Simulation summary

Compound & Symmetry & Case & Theory & Remark & Result & experiment \\
\hline
eulytine (Bi$_4$Si$_3$O$_{12}$) & - & sulfur incorporated on the oxygen sublattice, 1 out of 24 & hybrid DFT (HSE06) & - & calculated widest band gap in the vicinity of the Fermi level 4.696 eV; calculated electronic gap between occupied and empty levels 4.696 eV & undoped Bi4Si3O12 (I-43d): optical gap = 4.35 eV (single crystal, transmission cut-off wavelength) \\
NaAlSe2 & I-42d & - & PBEsol+D3 & doubtful: it includes the strain energy of another functional's geometry & formation energy per atom -1.1 eV/atom & - \\
(100)-oriented orthorhombic PbSnS$_2$ surface & Pmmn, #59 & 4.1 Å slab & PET-MAD-S 1.6 (machine-learned potential) & - & surface energy 0.2 J/m^2 & - \\
(10-10)-oriented hexagonal MgCuAs surface & P6$_3$mc, #186 & 10.6 Å slab & DFT (r2SCAN) & - & surface energy 1.1 J/m^2 & - \\
rhombohedral BiAsSe$_3$ & R3m, #160 & - & vdW-DF-C09 & - & lowest ω$_{opt}$(Γ) (< 0 if imaginary) 53.34 cm-1 & - \\
monoclinic Si$_6$C$_5$Ge & Pm, #6 & boron incorporated on the carbon sublattice (site 3 of 5), 1 out of 10 & SG4 & - & density of electronic states g(E) within roughly 0.4 eV on either side of the Fermi level 0.059 states/eV per atom & - \\
L12 FePd$_3$ & Pm-3m, #221 & sodium incorporated on the palladium sublattice, 1 out of 24 & hybrid DFT (HSE06) & - & substitution energy 1.1 eV & - \\
triclinic ordered Mg$_{0.8}$Zn$_{0.2}$S$_{0.2}$Se$_{0.8}$ & P1, #1 & - & AK13 & - & directional harmonic mean hole mass ⟨1/m$_h$*⟩⁻¹ 0.833 m_e & - \\
(10-11)-oriented rhombohedral Pd$_2$AuSi$_4$ surface & R-3m, #166 & 10.0 Å slab & DFT (LDA) & - & WF 5.0 eV & - \\
monoclinic PdPt$_5$Sn$_8$ & P2/m, #10 & - & DFT (r2SCAN) & - & density of electronic states g(E) within roughly 0.4 eV on either side of the Fermi level 0.306 states/eV per atom & - \\
CoNi3 & P-6m2 & (11-20) surface, 4.9 Å film & SevenNet-0 (machine-learned potential) & - & surface energy 2.2 J/m^2 & - \\
orthorhombic TaSi$_3$C$_4$ & Amm2, #38 & neutral tantalum-site vacancy, 32-atom host supercell & vdW-DF-cx & - & density of electronic states g(E) within roughly 0.4 eV on either side of the Fermi level 0.097 states/eV per atom & - \\